First-principles data

We ran LDA on hexagonal CoAg [P-6m2, #187] (under uniaxial strain of -1.2% in the [11-20] direction) and found that its lattice parameter a is 2.646 angstrom, its cell parameter along the c axis is 4.401 angstrom, its volumetric mass density is 10.48 g/cc, its average nearest-neighbor distance is 2.610 angstrom, its distance from cobalt to the closest atom in its first coordination shell is 2.610 angstrom and its longest Co bond length in the first coordination shell is 2.678 angstrom.
When rhombohedral VCr3Si4 [R3, #146] (+0.8% isotropic strain within the (0001) plane) is calculated with PBEsol, the lattice parameter a is 6.513 angstrom, the cell parameter along the c axis is 7.947 angstrom, the volumetric mass density is 5.448 g/cc, the average nearest-neighbor distance is 2.315 angstrom, the distance from silicon to the closest atom in its first coordination shell is 2.296 angstrom and the longest Si bond length in the first coordination shell is 2.876 angstrom.
When tetragonal PbAs2Nb2O9 [I4/mmm, #139] is calculated with PBE, the lattice parameter a is 4.086 angstrom, the cell parameter along the c axis is 21.62 angstrom, the volumetric mass density is 6.320 g/cc and the average nearest-neighbor distance is 2.036 angstrom.
When rhombohedral RbAsF6 [R-3, #148] (under 3 GPa pressure) is calculated with PBE, the lattice parameter a is 5.333 angstrom, the volumetric mass density is 3.794 g/cc, the average nearest-neighbor distance is 1.924 angstrom, the distance from fluorine to the closest atom in its first coordination shell is 1.769 angstrom, the longest F bond length in the first coordination shell is 1.769 angstrom and the relative volume variation is -16.59 %.
When CoMnO3 [R-3] is calculated with PBEsol, the lattice parameter a is 4.813 angstrom, the cell parameter along the c axis is 13.65 angstrom, the volumetric mass density is 5.889 g/cc, the average nearest-neighbor distance is 1.872 angstrom, the distance from oxygen to the closest atom in its first coordination shell is 1.858 angstrom and the longest O bond length in the first coordination shell is 2.112 angstrom. Measurements on CoMnO3 (R-3) find a = 4.933, c = 13.71 Å (ilmenite, 298 K).
When orthorhombic SiCO4 [Cmmm, #65] is calculated with PBE+D3(BJ), the lattice parameter a is 6.075 angstrom, the unit cell dimension b is 6.389 angstrom, the cell parameter along the c axis is 2.404 angstrom, the volumetric mass density is 3.705 g/cc, the average nearest-neighbor distance is 1.620 angstrom and the distance from oxygen to the closest atom in its first coordination shell is 1.573 angstrom.
We ran PBE+D3(BJ) on rhombohedral SbI3 [R-3, #148] (+0.5% isotropic strain within the (0001) plane) and found that its lattice parameter a is 7.430 angstrom, its cell parameter along the c axis is 20.42 angstrom, its volumetric mass density is 5.128 g/cc, its average nearest-neighbor distance is 3.018 angstrom, its distance from iodine to the closest atom in its first coordination shell is 3.018 angstrom and its longest I bond length in the first coordination shell is 3.056 angstrom. As measured, unstrained SbI3 (hR8, R-3) has a = 7.47 Å. As measured, unstrained SbI3 (rhombohedral, R-3) has a density of 4.92 g/cm³ (298 K).
We ran PBEsol on SiO2 [I4/mmm] (at 9 GPa) and found that its lattice parameter a is 8.732 angstrom, its cell parameter along the c axis is 5.214 angstrom, its volumetric mass density is 2.007 g/cc, its average nearest-neighbor distance is 1.581 angstrom, its distance from oxygen to the closest atom in its first coordination shell is 1.578 angstrom and its longest O bond length in the first coordination shell is 1.588 angstrom. Experimentally, SiO2 (amorphous, fused quartz glass) at ambient pressure has a density of 2.2 g/cm³ (293 K).
When orthorhombic Sn4SiGe5 [Imm2, #44] (+1.5% isotropic strain within the (001) plane) is calculated with r2SCAN, the lattice parameter a is 4.310 angstrom, the unit cell dimension b is 4.314 angstrom, the cell parameter along the c axis is 29.83 angstrom, the volumetric mass density is 5.185 g/cc, the average nearest-neighbor distance is 2.585 angstrom and the distance from tin to the closest atom in its first coordination shell is 2.617 angstrom.
When orthorhombic TaSbO5 [Amm2, #38] (under uniaxial strain of -2.4% in the [010] direction) is calculated with PBEsol, the lattice parameter a is 3.845 angstrom, the unit cell dimension b is 3.770 angstrom, the cell parameter along the c axis is 13.18 angstrom, the volumetric mass density is 6.654 g/cc, the average nearest-neighbor distance is 1.922 angstrom and the distance from oxygen to the closest atom in its first coordination shell is 1.866 angstrom.
We ran r2SCAN on Lu4Ti3O12 [R-3] (-3% biaxial strain in the (0001) plane) and found that its lattice parameter a is 5.219 angstrom, its cell parameter along the c axis is 26.28 angstrom, its volumetric mass density is 8.320 g/cc, its average nearest-neighbor distance is 1.969 angstrom, its distance from titanium to the closest atom in its first coordination shell is 1.905 angstrom and its longest Ti bond length in the first coordination shell is 1.982 angstrom.
When MnCoNi2 [Pmmm] (-1.6% uniaxial strain along [100]) is calculated with PBEsol, the lattice parameter a is 2.422 angstrom, the unit cell dimension b is 3.536 angstrom, the cell parameter along the c axis is 4.934 angstrom, the volumetric mass density is 9.087 g/cc, the average nearest-neighbor distance is 2.418 angstrom and the distance from nickel to the closest atom in its first coordination shell is 2.415 angstrom.
When orthorhombic YBa2Cu3O7 (under uniaxial strain of +2% in the [100] direction) is calculated with PBEsol, the lattice parameter a is 3.882 angstrom, the unit cell dimension b is 3.836 angstrom, the cell parameter along the c axis is 11.49 angstrom, the volumetric mass density is 6.468 g/cc, the average nearest-neighbor distance is 2.082 angstrom and the distance from barium to the closest atom in its first coordination shell is 2.739 angstrom. In experiments on YBa2Cu3O7 (Pmmm), a = 3.813, b = 3.88, c = 11.633 Å (diffraction, on the paper's own axes). In experiments on unstrained YBa2Cu3O7 (Pmmm), the density is 6.38 g/cm³ (X-ray density).
When trigonal Hf4Nb [P-3m1, #164] (under 0.5 GPa pressure) is calculated with LDA, the lattice parameter a is 3.133 angstrom, the cell parameter along the c axis is 23.78 angstrom, the volumetric mass density is 13.26 g/cc, the average nearest-neighbor distance is 2.946 angstrom, the distance from niobium to the closest atom in its first coordination shell is 2.676 angstrom and the longest Nb bond length in the first coordination shell is 3.133 angstrom.
We ran PBE on monoclinic Ge3Si3N8 [Cc, #9] (+0.75% isotropic strain within the (001) plane) and found that its lattice parameter a is 8.140 angstrom, its unit cell dimension b is 14.04 angstrom, its cell parameter along the c axis is 5.800 angstrom, its volumetric mass density is 4.152 g/cc, its average nearest-neighbor distance is 1.771 angstrom and its distance from silicon to the closest atom in its first coordination shell is 1.733 angstrom.
We ran PBEsol on monoclinic MoCrB8 [C2/m, #12] (under uniaxial strain of -1.6% in the [010] direction) and found that its lattice parameter a is 7.444 angstrom, its unit cell dimension b is 2.843 angstrom, its cell parameter along the c axis is 7.419 angstrom, its volumetric mass density is 5.011 g/cc, its average nearest-neighbor distance is 1.824 angstrom and its distance from boron to the closest atom in its first coordination shell is 1.736 angstrom.